DFT results

Formula & Symmetry & Functional & Result & expt. \\
\hline
LiAgZrF₆ & #163 & r2SCAN shifted to the HSE06 gap & n∞ 1.52; high-frequency dielectric constant 2.30; index of refraction at 589 nm 1.53; birefringence in the long-wavelength limit 0.014; birefringence Δn at 589 nm 0.014; Abbe's number 66 & - \\
Li₂ZnH₄ & #62 & r2SCAN shifted to the HSE06 gap & n∞ 1.88; high-frequency dielectric constant 3.55; index of refraction at 589 nm 1.94; birefringence in the long-wavelength limit 0.031; birefringence Δn at 589 nm 0.033; Abbe's number 23 & - \\
C12H14Br2I4N2Pb & P21/c & r2SCAN+rVV10 shifted to the HSE06 gap & n∞ 2.01; high-frequency dielectric constant 4.04; index of refraction at 589 nm 2.12; birefringence in the long-wavelength limit 0.216; birefringence Δn at 589 nm 0.230; Abbe's number 11 & - \\
C₂₀H₂₂F₄I₂N₄O₂ & #2 & r2SCAN+rVV10 shifted to the HSE06 gap & n∞ 1.77; high-frequency dielectric constant 3.13; index of refraction at 589 nm 1.81; birefringence in the long-wavelength limit 0.314; birefringence Δn at 589 nm 0.355; Abbe's number 24 & - \\
CsMgSbCl₆ & #149 & r2SCAN+rVV10 shifted to the HSE06 gap & n∞ 1.80; high-frequency dielectric constant 3.24; index of refraction at 589 nm 1.86; birefringence in the long-wavelength limit 0.028; birefringence Δn at 589 nm 0.031; Abbe's number 18 & - \\
PtSO₄ & #84 & r2SCAN shifted to the HSE06 gap & n∞ 1.87; high-frequency dielectric constant 3.51; index of refraction at 589 nm 1.91; birefringence in the long-wavelength limit 0.109; birefringence Δn at 589 nm 0.127; Abbe's number 32 & - \\
TlPd₂S₃ & #164 & r2SCAN shifted to the HSE06 gap & n∞ 3.88; high-frequency dielectric constant 15.0; index of refraction at 589 nm 3.45; birefringence in the long-wavelength limit 0.075; birefringence Δn at 589 nm 0.919; photon energy hν at the 1 per micron onset of direct absorption 1.11 eV & - \\
K₅CuAs₂ & #166 & r2SCAN+rVV10 shifted to the HSE06 gap & n∞ 2.42; high-frequency dielectric constant 5.86; index of refraction at 589 nm 2.92; birefringence in the long-wavelength limit 0.382; birefringence Δn at 589 nm 0.748; photon energy hν at the 1 per micron onset of direct absorption 2.14 eV & - \\
CoW(PO4)2 & P21/m & r2SCAN+U shifted to the HSE06 gap & n∞ 1.87; high-frequency dielectric constant 3.48; index of refraction at 589 nm 1.92; birefringence in the long-wavelength limit 0.061; birefringence Δn at 589 nm 0.101; photon energy hν at the 1 per micron onset of direct absorption 2.70 eV & - \\
Li3AsO4 & Pmn21 & r2SCAN shifted to the HSE06 gap & n∞ 1.64; high-frequency dielectric constant 2.68; index of refraction at 589 nm 1.65; birefringence in the long-wavelength limit 0.005; birefringence Δn at 589 nm 0.005; Abbe's number 61 & - \\
cyclotriborazane (B₃N₃H₁₂) & - & r2SCAN+rVV10 shifted to the HSE06 gap & n∞ 1.55; high-frequency dielectric constant 2.42; index of refraction at 589 nm 1.57; birefringence in the long-wavelength limit 0.034; birefringence Δn at 589 nm 0.036; Abbe's number 63 & - \\
C₃₀H₂₂Cl₂N₂O₄Pt & #2 & r2SCAN+rVV10 shifted to the HSE06 gap & n∞ 1.84; high-frequency dielectric constant 3.38; index of refraction at 589 nm 1.90; birefringence in the long-wavelength limit 0.401; birefringence Δn at 589 nm 0.470; Abbe's number 16 & - \\
C₉H₁₄O₃ & #2 & r2SCAN+rVV10 shifted to the HSE06 gap & n∞ 1.64; high-frequency dielectric constant 2.69; index of refraction at 589 nm 1.67; birefringence in the long-wavelength limit 0.250; birefringence Δn at 589 nm 0.285; Abbe's number 36 & - \\
hexagonal perovskite CsCuCl₃ & #178 & r2SCAN+rVV10 shifted to the HSE06 gap & n∞ 1.82; high-frequency dielectric constant 3.30; index of refraction at 589 nm 1.89; birefringence in the long-wavelength limit 0.033; birefringence Δn at 589 nm 0.039; Abbe's number 10 & refractive index = 1.885 (powder, at 589 nm, along c, grain immersion) \\
K₄Rh₃IrS₈ & #166 & r2SCAN shifted to the HSE06 gap & n∞ 2.82; high-frequency dielectric constant 7.95; index of refraction at 589 nm 3.27; birefringence in the long-wavelength limit 0.574; birefringence Δn at 589 nm 0.777; photon energy hν at the 1 per micron onset of direct absorption 2.19 eV & - \\
Cs₂SrV₃F₁₂ & #12 & r2SCAN+U shifted to the HSE06 gap & n∞ 1.93; high-frequency dielectric constant 3.71; index of refraction at 589 nm 1.34; birefringence in the long-wavelength limit 0.792; birefringence Δn at 589 nm 0.526; photon energy hν at the 1 per micron onset of direct absorption 1.03 eV & - \\
Cd(NH₃)₂F₂ & #12 & r2SCAN+rVV10 shifted to the HSE06 gap & n∞ 1.55; high-frequency dielectric constant 2.42; index of refraction at 589 nm 1.57; birefringence in the long-wavelength limit 0.031; birefringence Δn at 589 nm 0.034; Abbe's number 67 & - \\
Na₃Ac₂(BO₃)₃ & #38 & r2SCAN shifted to the HSE06 gap & n∞ 1.68; high-frequency dielectric constant 2.82; index of refraction at 589 nm 1.70; birefringence in the long-wavelength limit 0.014; birefringence Δn at 589 nm 0.014; Abbe's number 59 & - \\
KMgH3 & Pm-3m & r2SCAN shifted to the HSE06 gap & n∞ 1.77; high-frequency dielectric constant 3.14; index of refraction at 589 nm 1.81; Abbe's number 26; photon energy hν at the 1 per micron onset of direct absorption 5.86 eV; calculated absorption onset relative to the band gap 2.30 eV & - \\
TlUV₂O₈ & #164 & r2SCAN+U shifted to the HSE06 gap & n∞ 1.96; high-frequency dielectric constant 3.85; index of refraction at 589 nm 2.02; birefringence in the long-wavelength limit 0.079; birefringence Δn at 589 nm 0.076; Abbe's number 22 & - \\
rock-salt LiCl & Fm-3m & r2SCAN shifted to the HSE06 gap & n∞ 1.71; high-frequency dielectric constant 2.93; index of refraction at 589 nm 1.73; Abbe's number 52; photon energy hν at the 1 per micron onset of direct absorption 7.79 eV; calculated absorption onset relative to the band gap 0.01 eV & refractive index = 1.662 (at 589.3 nm, immersion method), electronic permittivity = 2.7 (rocksalt, long-wavelength electronic) \\
TlMnO3 & C2/c & r2SCAN+U shifted to the HSE06 gap & n∞ 2.67; high-frequency dielectric constant 7.11; index of refraction at 589 nm 3.19; birefringence in the long-wavelength limit 0.308; birefringence Δn at 589 nm 0.636; photon energy hν at the 1 per micron onset of direct absorption 1.44 eV & - \\
LiMgWF₆ & #163 & r2SCAN+U shifted to the HSE06 gap & n∞ 1.54; high-frequency dielectric constant 2.38; index of refraction at 589 nm 1.56; birefringence in the long-wavelength limit 0.020; birefringence Δn at 589 nm 0.020; Abbe's number 66 & - \\
Y6ZnSi2S14 & P3 & r2SCAN shifted to the HSE06 gap & n∞ 2.53; high-frequency dielectric constant 6.40; index of refraction at 589 nm 2.67; birefringence in the long-wavelength limit 0.001; birefringence Δn at 589 nm 0.002; Abbe's number 15 & - \\
Cs2TiS3 & Cmcm & r2SCAN+rVV10 shifted to the HSE06 gap & n∞ 2.23; high-frequency dielectric constant 4.97; index of refraction at 589 nm 2.56; birefringence in the long-wavelength limit 0.250; birefringence Δn at 589 nm 0.789; photon energy hν at the 1 per micron onset of direct absorption 2.23 eV & - \\
Li₂H₂Te & #71 & r2SCAN shifted to the HSE06 gap & n∞ 2.19; high-frequency dielectric constant 4.82; index of refraction at 589 nm 2.31; birefringence in the long-wavelength limit 0.085; birefringence Δn at 589 nm 0.106; Abbe's number 14 & - \\
Gd3YV4O16 & C222 & r2SCAN shifted to the HSE06 gap & n∞ 2.04; high-frequency dielectric constant 4.17; index of refraction at 589 nm 2.09; birefringence in the long-wavelength limit 0.163; birefringence Δn at 589 nm 0.177; Abbe's number 28 & - \\
RbPaSnS₄ & #74 & r2SCAN+rVV10 shifted to the HSE06 gap & n∞ 2.51; high-frequency dielectric constant 6.30; index of refraction at 589 nm 2.82; birefringence in the long-wavelength limit 0.033; birefringence Δn at 589 nm 0.028; photon energy hν at the 1 per micron onset of direct absorption 2.14 eV & - \\
Ba₃In₂(AsO₄)₄ & #14 & r2SCAN shifted to the HSE06 gap & n∞ 1.77; high-frequency dielectric constant 3.14; index of refraction at 589 nm 1.80; birefringence in the long-wavelength limit 0.006; birefringence Δn at 589 nm 0.006; Abbe's number 49 & - \\
CsAsP₂O₈ & #147 & r2SCAN shifted to the HSE06 gap & n∞ 1.64; high-frequency dielectric constant 2.69; index of refraction at 589 nm 1.66; birefringence in the long-wavelength limit 0.039; birefringence Δn at 589 nm 0.044; Abbe's number 56 & - \\
CdGaAlS₄ & #82 & r2SCAN shifted to the HSE06 gap & n∞ 2.24; high-frequency dielectric constant 5.02; index of refraction at 589 nm 2.33; birefringence in the long-wavelength limit 0.012; birefringence Δn at 589 nm 0.011; Abbe's number 19 & - \\
LuWO₄Cl & #2 & r2SCAN shifted to the HSE06 gap & n∞ 1.92; high-frequency dielectric constant 3.68; index of refraction at 589 nm 1.96; birefringence in the long-wavelength limit 0.065; birefringence Δn at 589 nm 0.070; Abbe's number 36 & - \\